Calculated properties

Task: estimate the PBEsol+DMFT result for ZnIr2Fe (P4/mmm, tetragonal) ((001)-plane biaxial strain: +2%).
Answer: computed E_gap 0.00 eV

Task: estimate the r2SCAN result for In2VZr3C2 (P3m1, trigonal).
Answer: computed E_gap 0.00 eV

Experiment gives ZrO2 (P21/c) a band gap of 5.5 eV.
Task: estimate the PBE0 result for rutile-type ZrO2.
Answer: computed E_gap 6.03 eV

Task: estimate the N12-SX result for PbCdF6 (R-3, rhombohedral) (pressure: 6 GPa).
Answer: computed E_gap 4.32 eV

Task: estimate the HLE17 result for SnMg4Sr4Sb3 (Pm, monoclinic).
Answer: computed E_gap 0.00 eV

Measurements on N2 (Pa-3) find an optical gap of 8.5 eV (film, 6 K, VUV absorption).
Task: estimate the B1WC result for γ-N.
Answer: computed E_gap 8.59 eV

Task: estimate the HSE06 result for Al5AgIrY (C2/m, monoclinic) (+1% [010] uniaxial strain).
Answer: computed E_gap 0.00 eV

Q: What does HSE12s give for inverse Heusler Fe2CoSi (F-43m) (+1% biaxial strain in the (001) plane)?
A: The computed E_gap is 0.00 eV.

When unstrained MoTe2 (2H hexagonal, P63/mmc) is measured, the band gap is 0.83 eV.
Q: What does vdW-DF2 give for 2H-MoTe2 (+6.75% shear, axes [1-100] and [0001])?
A: The computed E_gap is 0.57 eV.

Q: What does PBEsol+DMFT give for Fe3CoPt2 (P2/m) (-1.2% biaxial strain in the (010) plane)?
A: The computed E_gap is 0.00 eV.

Q: What does r2SCAN give for NbP2 (C2/m) (-3% biaxial strain in the (010) plane, other dimensions held)?
A: The computed E_gap is 0.00 eV.

Task: estimate the HSE06 result for Ba5Mg (C2/m).
Answer: computed E_gap 0.00 eV

Task: estimate the LDA result for SnHf2In4O12 (P1, triclinic).
Answer: computed E_gap 2.06 eV

Task: estimate the vdW-DF2 result for SnHf2O (Fdd2, orthorhombic) (pressure: 6 GPa).
Answer: computed E_gap 0.00 eV

In experiments on CuPS3 (P42/mnm) at ambient pressure, the band gap is 2.2 eV (298 K, UV-vis diffuse reflectance).
Q: What does GAM give for CuPS3 (P4_2/mnm, tetragonal) (pressure: 4 GPa)?
A: The computed E_gap is 1.41 eV.

Task: estimate the HSE06 result for Ga2In3P3Sb2 (Imm2, orthorhombic).
Answer: computed E_gap 0.51 eV